Computed values

* ordered Sr0.5Ca0.5Cu (space group Fm-3m, No. 225): DFT-HSE06 elastic stiffness constant C44 13.09 GPa, Poisson's ratio νH in the Hill approximation 0.285, longitudinal acoustic velocity (polycrystalline average) 3.468 km/s, polycrystalline transverse sound velocity 1.903 km/s, θD from elastic constants 213.4 K
* Ag2PbSnS2Se2 (space group C2, No. 5): DFT-PBEsol min. optical phonon freq. at Γ (imag. as negative) 30.18 1/cm
* RhPt2 (space group P-3m1, No. 164): DFT-r2SCAN calculated density 18.40 g/cm3, average nearest-neighbour interatomic distance 2.724 Å, lattice parameter a 2.761 Å, lattice constant c 6.741 Å, mean bond length between the Rh site and its 12 nearest neighbours 2.742 Å
* 2H-tungsten diselenide, under +3% shear between [11-20] and [0001]: r2SCAN+D3(BJ) min. optical phonon freq. at Γ (imag. as negative) 20.40 1/cm, orientation-averaged phonon thermal conductivity at 300 K 38.51 W m-1 K-1, κph(300 K) perpendicular to the c axis 56.70 W m-1 K-1, c-axis lattice thermal conductivity at 300 K 2.122 W m-1 K-1, lattice thermal conductivity (κxx + κyy + κzz)/3 at 300 K with one isotope per element 41.51 W m-1 K-1; vs lab value: unstrained WSe2 (P63/mmc): thermal conductivity 2.2 W/(m K) (along c, 295 K, time-domain thermoreflectance), thermal conductivity 40 W/(m K) (in the basal plane, 295 K, time-domain thermoreflectance), thermal conductivity 2.45 W/(m K) (along c, 295 K, time-domain thermoreflectance)